[r²SCAN] orthorhombic CdAs (Pbca), (111) face: E_surf = 0.5 J m-2
[r2SCAN+D4] 1T-IrTe2: ωp (maximum over directions) = 5.43 eV, ρ × λ = 13.5 10⁻¹⁶ Ω m², ρλ along the best axis = 11.4 10⁻¹⁶ Ω m², ρ × λ (worst-case axis) = 21.1 10⁻¹⁶ Ω m²
[full matrix elements in PBEsol, on HSE06's bands] rock-salt CaPo, carriers: holes: μh from full matrix elements = 140 cm² V⁻¹ s⁻¹
[r²SCAN] cubic LiAlGe (F-43m), temperature: 300: lattice thermal conductivity along [001] at 300 K obtained by solving the BTE with r2SCAN force constants = 18.78 W/mK, r2SCAN gain in phonon thermal conductivity at 300 K with all elements monoisotopic = 5.5 %
[r2SCAN+rVV10] BaMn2OTe2 (Pmmn): cell volume per atom = 27 Å³/atom
[HSE06, on the structure from r2SCAN+U] La2Gd2Cu2TiO10 (P21/c): electronic part of the relative permittivity (εel) = 4.88
[r²SCAN] orthoenstatite MgSiO3: E_form = -3.1 eV/atom [observed: formation enthalpy = -1546 kJ/mol, or -3.204 eV/atom (298.15 K, critical evaluation of calorimetric and phase-equilibrium data)]
[r²SCAN] monoclinic Li6Ni3In5GaO15 (C2/c): cell volume per atom = 10 Å³/atom
[r²SCAN] NbGa2Al (I4/mmm), (112) surface: E_vac − EF = 4.2 eV
[PBEsol] hexagonal NbSe2 (P63/mmc): magnetization M = 0.0 μ_B/atom
[r2SCAN+rVV10] Sc2SnSe6 (P-31m): cell volume per atom = 25 Å³/atom
[r²SCAN] monoclinic PtSnO4 (P2/m), temperature: 300: lattice thermal conductivity along the most conductive direction at 300 K (BTE, r2SCAN) = 44.54 W/mK, average lattice thermal conductivity κL at 300 K without isotope scattering (Boltzmann transport equation, r2SCAN) = 29.39 W/mK, proportion of heat-carrying phonon scattering due to four-phonon interactions in an r2SCAN BTE calculation at 300 K = 15.7 %, phonon mean free path at which the normalized cumulative κL reaches 0.5 (BTE with r2SCAN, T = 300 K) = 53.1 nm, r2SCAN-BTE κl ∥ a at 300 K = 20.17 W/mK, r2SCAN lattice thermal conductivity κL in the b direction at 300 K from the phonon Boltzmann equation = 44.54 W/mK
[Boltzmann equation in PET-MAD, on a structure that the potential relaxed and DFT didn't] monoclinic Pb3CdP8N16 (Pm), temperature: 300: average κL at 300 K (MLIP, BTE) = 8.71 W/mK, κph at 300 K along the most thermally conductive direction, from the BTE using a machine learning potential (MLP) = 11.51 W/mK, lowest directional lattice thermal conductivity at 300 K from the Boltzmann transport equation with a machine-learning interatomic potential = 6.41 W/mK, κL,max/κL,min at 300 K (MLIP, BTE) = 1.80, isotopically pure mean κL at 300 K (MLIP, BTE) = 8.73 W/mK, average phonon linewidth-to-frequency ratio at 300 K from the Boltzmann transport equation with a machine-learned interatomic potential = 1.17 %
[r²SCAN] monoclinic BaSrScGaO5 (C2): shear modulus = 61 GPa, tensile modulus = 156 GPa
[r2SCAN, with a whole hole] ferruccite (NaBF4), element: B, hole: whole: B K-edge energy at the first inflection point (full core hole) = 199.0 eV, B K-edge first-peak energy with a full core hole = 199.4 eV, absorption cross-section at the first B K-edge peak with a full core hole = 34.562 Mb, B K-edge XANES main peak position with a full core hole = 199.4 eV
[r²SCAN] monoclinic Ac4IrCSeI (C2/m): cell volume per atom = 33 Å³/atom
[r2SCAN, with independent particles] MoRe4N3 (P-6m2): extinction coefficient k of the film at 365 nm = 2.52, film refractive index at 365 nm = 3.92
[rev-vdW-DF2] tetragonal SrO2 (I4/mmm): calculated bandgap energy = 3.0 eV
[r²SCAN] tetragonal BiO2 (P42/mnm), (110) face: E_surf = 0.2 J m-2
[HSE06] trigonal Mg2GaAl3C4 (P-3m1): cell volume per atom = 11 Å³/atom
[r²SCAN] orthorhombic VRu2Rh8Ir (Pmm2): crystal density = 12.89 g/cm3, E_compound − E_competing phases = 25 meV/atom, cohesive energy (E_coh) = 5.80 eV/atom, DOS at the Fermi level = 1.04 per eV per atom
[HSEsol] orthorhombic MgTe2 (Pnnm) (remark: without LO-TO splitting): ω_max(Γ) = 236 cm⁻¹
[r2SCAN+rVV10] trigonal CaO2 (P3121): incompressibility = 106 GPa
[HSE06] orthorhombic KCaSiH3Br2 (Pna21): cell volume per atom = 24 Å³/atom
[HSE06] tetragonal BeSiSb2 (I-42d): calculated bandgap energy = 0.9 eV
[r2SCAN+rVV10] monoclinic CuSi4O8N2Cl (P21/m): E_form = -2.3 eV/atom
[Slack's formula on r2SCAN's elastic constants] tetragonal BePt4S5 (I-4m2): lattice thermal conductivity estimated with the Slack equation at 300 K = 1.8 W/mK
[r²SCAN] HfMo (Pm-3m), (210) surface: E_surf = 2.2 J m-2
[r2SCAN+rVV10] orthorhombic K6MgAu8 (Immm): cell volume per atom = 27 Å³/atom
[r²SCAN] cubic CsKHfMoN4 (P213), temperature: 300: lattice thermal conductivity along [001] at 300 K obtained by solving the BTE with r2SCAN force constants = 1.12 W/mK
[HSE06] AgCuHgZnBr6 (C2): HSE06 IIR of the most intense line = 89 km/mol per formula unit, ΣI_IR/V (all modes, HSE06) = 2.33 km/mol per Å³, HSE06 IR intensity ratio I_max/ΣI = 12 %
[r²SCAN] orthorhombic KCo2Al8Si (Cmmm): magnetization M = 0.0 μ_B/atom